Computed values

crystal & symmetry & case & functional & result & measured \\
\hline
Ga$_{5}$P$_{4}$As & Imm2, orthorhombic & - & r2SCAN & calculated smallest direct gap 1.850 eV & GaP0.8As0.2 (alloy, F-43m): smallest direct gap 2.44 eV (polycrystal, 1e+17 carriers per cm³, 300 K, electroreflectance) \\
KAlGeO$_{4}$ & I-4, tetragonal & on the lattice of KAlSiO4 & PBEsol & calculated smallest direct gap 4.274 eV & - \\
cesium potassium tin oxide CsKSn$_{2}$O$_{3}$ & C2, monoclinic & - & HSE06 & calculated smallest direct gap 2.162 eV; hole eff. mass (directional harmonic avg.) 0.342 m_0; Voigt–Reuss–Hill shear modulus 13.02 GPa; Hill-averaged Young's modulus 31.88 GPa; ν$_{VRH}$ 0.225; isotropic aggregate V$_{P}$ 2.870 km/s & - \\
potassium thallium sulfide KTlS & P3m1, trigonal & on the lattice of RbTlS & HSE06 & calculated smallest direct gap 2.241 eV & - \\
yttrium copper sulfide YCuS$_{2}$ & P3m1, trigonal & - & HSE06 & calculated smallest direct gap 3.154 eV & - \\
BeCuInSe3 & Cm & - & PBE0 & calculated smallest direct gap 2.068 eV & - \\
gallium aluminum sulfide GaAlS$_{3}$ & R32, rhombohedral & - & r²SCAN0 & calculated smallest direct gap 3.548 eV & - \\
TeO2 & Fdd2 & +1% biaxial strain in the (001) plane & TASK & calculated smallest direct gap 5.034 eV & unstrained TeO2 (alpha-TeO2 (paratellurite), P41212): smallest direct gap 3.79 eV (powder, diffuse reflectance spectroscopy) \\